AgAlTe2 (I-42d), +2.25% biaxial strain in the (001) plane by GGA-PBE => atomic volume 32 A^3/atom [experiment: unstrained AgAlTe2 (I-42d): volume 29.31 Å³/atom (diffraction)]